Simulation summary

Compound, Symmetry, System, Method, Remark, Result, measured
GaAlNi4Si2Ge4, P1, 1 + 1 superlattice, PET-OMat-S (machine-learned potential), -, E_form -0.3 eV per atom, -
FeZr3Hf3Se2, P31m, 2 + 2 superlattice, MACE-MPA-0 (machine-learned potential), -, bulk modulus B 147 GPa, -
AuAgTi6, Pm-3, 1 + 1 superlattice, HSE06, doubtful: it includes the strain energy of another functional's geometry, E_form -0.1 eV per atom, -
PtNiYB2C, Cmmm, 2 + 2 superlattice, r2SCAN, -, mass density 8.815 g cm⁻³; average nearest-neighbor distance ⟨dNN⟩ 1.888 Å; lattice parameter a 5.207 Å; length of lattice vector b 10.62 Å; c lattice constant 10.25 Å; Pt–neighbour distance averaged over the 4 closest atoms 2.227 Å, -
ZrTiTa2V4Ge4, Pmm2, 1 + 1 superlattice, PBEsol, -, E_form -0.6 eV per atom, -
MgAgCaSr, P-1, 2 + 2 superlattice, vdW-DF-cx, -, atomic volume 31 Å³/atom, -
AuAg, P4/nmm, 2 + 2 superlattice, LDA, -, theoretical band gap Eg 0.0 eV, -
Nb5Pd, P4/mmm, -, SCAN, -, 589 nm reflectivity 65.61 %; index of refraction at 589 nm 2.774; 589 nm extinction coefficient 4.245; index of refraction at 193 nm 0.901; 193 nm extinction coefficient 2.920, -
Pd4Ni3Mo, P-4m2, -, r2SCAN+rVV10, doubtful: it includes the strain energy of another functional's geometry, E_form 0.1 eV per atom, -
FeCoYSi2, I-4m2, -, WC, doubtful: it includes the strain energy of another functional's geometry, E_form -0.8 eV per atom, -
Ca4AgAuO6, C2/m, 1 + 1 superlattice, OFR2, -, electronic density of states near the Fermi level (within about 0.4 eV) 0.136 states/eV per atom, -
Zn2Ru2Cr, I4/mmm, -, HSE06, -, electronic density of states near the Fermi level (within about 0.4 eV) 0.334 states/eV per atom, -
PtRhFe, I4mm, -, LDA, not the ground state; doubtful: it includes the strain energy of another functional's geometry, E_form -0.1 eV per atom, -
Sn2Ge2SeSTe2, Pm, 1 + 1 superlattice, r2SCAN, -, E_form -0.2 eV per atom, -
3R-NbS2, R3m, -, r2SCAN+D3(BJ), -, theoretical band gap Eg 0.0 eV, "NbS2 (2H, P63/mmc): band gap 0 eV (a metal, no gap)"
SnAg2As2, P-3m1, -, OFR2, -, electronic density of states near the Fermi level (within about 0.4 eV) 0.417 states/eV per atom, -
ZnHf2N, Cmcm, -, PET-OMat-S (machine-learned potential), -, E_form -1.1 eV per atom, -
InCdPt10, Cmmm, 2 + 2 superlattice, PBEsol, -, atomic volume 16 Å³/atom, -
gamma AlTi, -, -, RPA@r2SCAN, -, E_form -0.4 eV per atom, formation enthalpy -72.7 kJ/mol
InB2, P6/mmm, -, PBEsol, -, stiffness matrix element C33 113.9 GPa; stiffness matrix element C44 28.15 GPa; νH 0.290; polycrystalline longitudinal sound velocity 5.602 km/s; polycrystalline transverse sound velocity 3.049 km/s; Debye temperature (elastic) 448.3 K, -
SnCo2Mn4Si, P-4m2, 1 + 1 superlattice, r2SCAN, doubtful: it includes the strain energy of another functional's geometry, E_form 0.0 eV per atom, -
CdZnCa2P2, Cm, 1 + 1 superlattice, HSE06, -, Zn–neighbour distance averaged over the 4 closest atoms 2.609 Å; Cd–neighbour distance averaged over the 4 closest atoms 2.687 Å, -
Fe3Hf2As2, R3m, -, PBEsol, -, hole effective mass (harmonic mean over directions) 0.461 m0, -
Mo3MnIn2C2, P3m1, -, r2SCAN, -, magnetic moment per atom 0.3 μ_B/atom, -